First-principles data

crystal  space group  method  calculated energy band gap [eV]  measured
Ba3Lu4O9  R3, no. 146  GW (G0W0@r²SCAN)  5.47  band gap 5.64 eV (powder, diffuse reflectance)